In the lab, V2O5 (α, Pmmn) shows a density of 3.4 g/cm³. GGA-PBEsol predicts that V2O5 (space group I4/mmm) has an a of 4.932 Å, a c-axis lattice parameter of 8.748 Å, a ρ_calc of 2.839 g/cm³ and a ⟨d_NN⟩ of 1.776 Å.

MACE-MPA-0 (machine-learned potential) predicts that monoclinic FePd₃ (space group C2/m) (remark: without LO-TO splitting) has a highest optical phonon frequency at Γ of 220 cm-1.

When unstrained Co2MnSi (full-Heusler, Fm-3m) is measured, the saturation moment per atom is 1.27 μB (bulk). WC gives Heusler Co₂MnSi (space group Fm3̄m) (shear strain of +6.75% between the [110] and [001] directions) a net magnetization of 1.25 μB per atom.

PET-OMat-S (machine-learned potential) predicts that tetragonal AsLiMn (space group P4/nmm) (uniaxially strained by -1% along [110]) has a total energy per atom referenced to zero strain of 0.692 meV/atom and a uniaxial stress σ (positive in tension) of -1.531 GPa.

GGA-PBE predicts that trigonal Cd₃SeTe₂ (space group P3̄m1) (pressure: 1.5 GPa) has a V/N of 26.5 A^3/atom.

MACE-MPA-0 (machine-learned potential) gives orthorhombic MgO₃Ru (space group Pnma) an E_form of -1.72 eV/atom.

GGA-PBEsol gives monoclinic AsGaInP (space group Cm) (uniaxially strained by -0.75% along [010]) a distance from phosphorus to the furthest atom in its first coordination sphere of 2.554 Å and a ⟨ε_⊥⟩ of 0.189 %.

r²SCAN predicts that rhombohedral CSi₆Sn (space group R3m) (ε_biax = +1% in the (0001) plane) has a calculated VBM–CBM gap of 0.00 eV.

GFN1-xTB (tight binding) predicts that trigonal Ge₅Si₆Sn (space group P3m1) (uniaxially strained by +2% along [0001]) has a DOS within ~0.4 eV of E_F of 0.107 states/eV per atom.

GGA-PBEsol gives rhombohedral As₄Ga₃In₂P (space group R3m) (pressure: 2 GPa) a ΔV/V_0 of -2.856 %.

As measured, AgCd (Pm-3m) has a volume of 18.46 Å³/atom (diffraction). r²SCAN gives AgCd (space group Pm-3m) a V/N of 18.8 A^3/atom.

PET-OMAD-S (machine-learned potential) predicts that orthorhombic BBaC₇ (space group Amm2) has a bulk modulus B of 126 GPa.